Simulation summary

According to r²SCAN, the Ca<sub>2</sub>Al<sub>6</sub>O<sub>11</sub>(001) surface (P4<sub>2</sub>/mnm) has a specific surface energy of 2.1 J/m^2. According to r²SCAN, CoP (Pbca) has an average volume per atom of 12 Å³/atom. Experimentally, CoP (Pnma) has a volume of 11.66 Å³/atom (diffraction). According to rev-vdW-DF2, monoclinic GeAs (C2/m) has a heat of formation of 0.0 eV per atom. According to r2SCAN+U, CaNi<sub>14</sub>FeO<sub>16</sub> (Cmmm) has an average volume per atom of 9 Å³/atom. At the HSE level, Rb(HNO<sub>3</sub>)<sub>3</sub>(NO<sub>3</sub>) (R3) shows a calculated E<sub>gap</sub> of 5.4 eV. According to r²SCAN, the BaCa<sub>2</sub>N<sub>2</sub>(01-11) surface (P-3m1) has a specific surface energy of 0.6 J/m^2. At the r²SCAN level, Cs<sub>4</sub>TeO<sub>5</sub> (C2) shows a calculated E<sub>gap</sub> of 2.8 eV. At the r²SCAN level, RhIr<sub>2</sub> (P-3m1) shows a net magnetization of 0.0 Bohr magnetons per atom. According to HSE, Mn<sub>11</sub>ScGe<sub>11</sub>O<sub>33</sub>(BO<sub>3</sub>) (P1) has a heat of formation of -1.9 eV per atom. At the r2SCAN+rVV10 level, the K<sub>2</sub>Hg(10-10) surface (P6<sub>3</sub>/mmc) shows a WF of 2.4 eV. At the r²SCAN level, Li<sub>2</sub>Pd<sub>2</sub>Be (I4/mmm) shows a net magnetization of 0.0 Bohr magnetons per atom. At the GGA-PBEsol level, BaCu (P6<sub>3</sub>/mmc) shows a bulk modulus B<sub>0</sub> of 19 GPa. According to r²SCAN, GdIn3Ga8F36 (P3) (remark: the magnetic order is undecided) has a net magnetization of 0.1 Bohr magnetons per atom. At the r2SCAN+rVV10 level, Be<sub>24</sub>Hf<sub>23</sub>Zr<sub>2</sub>Te<sub>24</sub> (Pmm2) shows a net magnetization of 0.0 Bohr magnetons per atom. According to r2SCAN+rVV10, the (0001) surface of RbLaO2 (P63/mmc) has an ionization potential (semilocal DFT) of 1.74 eV and an EA (semi-local DFT) of -2.21 eV. At the GGA-PBEsol level, KZr<sub>2</sub>N<sub>3</sub> (I4/mmm) shows a G of 56 GPa and a Young's modulus of elasticity of 149 GPa.